According to r²SCAN+D3(BJ), SrPdF6 [Fm-3m] (+3% biaxial strain in the (001) plane) (remark: without LO-TO splitting) has an ω_max(Γ) of 609 cm-1. Measurements on unstrained ZnGeP2 (I-42d) find a highest zone-centre phonon of 399 cm⁻¹ (optical phonon spectroscopy). According to SevenNet-0 (machine-learned potential), chalcopyrite ZGP (-1% (110) biaxial strain) (remark: without LO-TO splitting) has an ω_max(Γ) of 311 cm-1. At the DFT-PBEsol level, Ta2Al [I4/mmm] (remark: without LO-TO splitting) shows an ω_max(Γ) of 309 cm-1. According to PET-OMAD-S (machine-learned potential), CuGa3P2Se2 [P-4m2] (remark: without LO-TO splitting) has an ω_max(Γ) of 357 cm-1. According to PET-OMAD-S (machine-learned potential), InAl3Sb4 [P-4m2] (remark: without LO-TO splitting) has an ω_max(Γ) of 331 cm-1. According to PET-MAD-S 1.6+D3(BJ) (machine-learned potential), HgZn2SeTe2 [Imm2] (+0.5% uniaxial strain along [010]) (remark: without LO-TO splitting) has an ω_max(Γ) of 200 cm-1. At the DFT-PBEsol level, InGa3P4 [P3m1] (-1.2% (10-10) biaxial strain) (remark: without LO-TO splitting) shows an ω_max(Γ) of 387 cm-1. At the DFT-r2SCAN level, TaRuCo [P63/mmc] (at 9 GPa) (remark: without LO-TO splitting) shows an ω_max(Γ) of 288 cm-1. At the DFT-PBEsol level, CaMg2PdPt [Cmcm] (remark: without LO-TO splitting) shows an ω_max(Γ) of 337 cm-1. According to DFT-PBEsol, MgY3C [Pm-3m] (on the lattice of MgY3O) (remark: without LO-TO splitting) has an ω_max(Γ) of 271 cm-1. At the DFT-PBEsol level, β-cristobalite aluminium phosphate (remark: without LO-TO splitting) shows an ω_max(Γ) of 1172 cm-1. According to DFT-PBEsol, HfNbWAl9 [Fmm2] (remark: without LO-TO splitting) has an ω_max(Γ) of 382 cm-1. At the DFT-PBEsol level, MgPSe [Pmn21] (remark: without LO-TO splitting) shows an ω_max(Γ) of 414 cm-1. At the DFT-r2SCAN level, Zn2Cd4SeTe5 [P3m1] (+3% (0001) biaxial strain) (remark: without LO-TO splitting) shows an ω_max(Γ) of 214 cm-1. According to PET-OMat-S (machine-learned potential), monoclinic copper germanium sulfide [Cc] (+1.5% equibiaxial strain in (010), other strain components zero) (remark: without LO-TO splitting) has an ω_max(Γ) of 359 cm-1. At the DFT-r2SCAN level, La2AgAuIn2Ga4 [C2] (remark: without LO-TO splitting) shows an ω_max(Γ) of 223 cm-1. At the DFT-r2SCAN level, CdMg2STe2 [C222] (remark: without LO-TO splitting) shows an ω_max(Γ) of 307 cm-1. At the DFT-PBEsol level, PdSi2 [Fm-3m] (remark: without LO-TO splitting) shows an ω_max(Γ) of 271 cm-1. According to DFT-PBEsol, Ba2ZnGe [Fm-3m] (remark: without LO-TO splitting) has an ω_max(Γ) of 111 cm-1. According to MACE-MPA-0 (machine-learned potential), Sr2Ru4Ge2AsP [Amm2] (+2% (100) biaxial strain) (remark: without LO-TO splitting) has an ω_max(Γ) of 338 cm-1. According to vdW-DF, alpha-titanium (remark: without LO-TO splitting) has an ω_max(Γ) of 168 cm-1. At the PET-OMAD-S (machine-learned potential) level, Ti4GaSn [P-6m2] (remark: without LO-TO splitting) shows an ω_max(Γ) of 305 cm-1. According to DFT-r2SCAN, La3BiSe3 [C2/m] (remark: without LO-TO splitting) has an ω_max(Γ) of 207 cm-1. At the DFT-HSE06 level, V2MoRu [P4/mmm] (remark: without LO-TO splitting) shows an ω_max(Γ) of 307 cm-1.